First-principles data

1. Cs5F4Cl (C2/m), [100]–[010] shear strain: +1.12%: DFT (LDA) energy relative to the unstrained cell 0.262 meV/atom, shear stress 0.286 GPa
2. Y3Sb2Se (C2/m): DFT (r2SCAN) volume 28.0 Å³ per atom
3. CrAu2Pd (P4/mmm): hybrid DFT (HSE06) formation energy -0.23 eV per atom
4. CrCo3 (Pm-3m): DFT-PBEsol (remark: doubtful) spin polarisation near the Fermi level -29.68 %
5. NbZr3 (Pmm2), using the HfZr3 cell parameters: DFT-PBEsol density of states within about 0.2 eV of the Fermi level 1.553 states/eV per atom, mean Fermi velocity 3.176 10⁵ m/s, Drude plasma energy (mean over directions) 5.122 eV, resistivity times mean free path, ρλ (mean over directions) 7.846 10⁻¹⁶ Ω m²
6. Sr3Zn3Bi2AsH3 (R3): DFT (LDA) formation energy -0.69 eV per atom
7. NaLi2KI4 (I-42m): DFT (r2SCAN) electron effective mass 0.38 electron masses
8. ZnCd5S4Te2 (P1): DFT-PBEsol electron effective mass 0.08 electron masses
9. TiV5Sb2 (P-4m2): DFT-PBEsol formation energy -0.27 eV per atom
10. Li2SnS3 (Imm2): DFT (r2SCAN) mean lattice thermal conductivity at 300 K 8.560 W/(m K), mean lattice thermal conductivity at 300 K with a single isotope of each element 8.881 W/(m K)
11. PdSe2 (Pa-3), at 16 GPa: DFT-PBEsol bulk modulus 178 GPa
12. Ag3TeF (R3): DFT (r2SCAN) density 7.268 g/cm³, mean distance to the nearest neighbour 2.394 Å, lattice constant a 6.559 Å, lattice constant c 8.649 Å, mean distance from the Te site to its 6 nearest neighbours 2.784 Å
13. AgSn (Cmcm): HISS (remark: doubtful) mean Fermi velocity 11.06 10⁵ m/s
14. PbMg2SeTe2 (Cm): MACE-MPA-0 (machine-learned potential) formation energy -0.76 eV per atom
15. AgHfVO5 (C2/c): DFT-PBEsol lattice constant a 7.764 Å, lattice constant b 8.612 Å, lattice constant c 7.807 Å, density 5.960 g/cm³, mean distance to the nearest neighbour 1.847 Å, β of the conventional cell 117.0 °
16. Na2MgPbSe4 (I-4), at 1 GPa: hybrid DFT (HSE06) volume 29.1 Å³ per atom
17. AcHgO6I (P312): AM05 theoretical smallest direct gap 1.647 eV
18. AgIr7 (P4/mmm): DFT-PBEsol formation energy 0.11 eV per atom
19. SnZnS2 (P6_3mc): optB88-vdW theoretical band gap 0.57 eV
20. Hf2Zr4Ga3O3 (P1): DFT (LDA) (remark: doubtful: it includes the strain energy of another functional's geometry) energy of mixing from Hf2GaO and Zr2GaO in the R3m structure 0.729 meV/atom
21. ordered Hf0.5Ti0.5S2 (P-3m1): r2SCAN+rVV10 theoretical smallest direct gap 0.695 eV
22. LaScO3 (P-6m2), using the LaYO3 cell parameters: hybrid DFT (HSE06) theoretical smallest direct gap 3.273 eV; vs observed: unstrained LaScO3 (Pnma): band gap = 6.0 eV (onset of optical conductivity)
23. Cs2KCdF6 (C2/m): DFT (r2SCAN) (remark: doubtful) lowest optical phonon at the zone centre (negative if imaginary) 31.55 cm⁻¹
24. YHfPtPd (F-43m): PBEsol+DMFT theoretical band gap 0.00 eV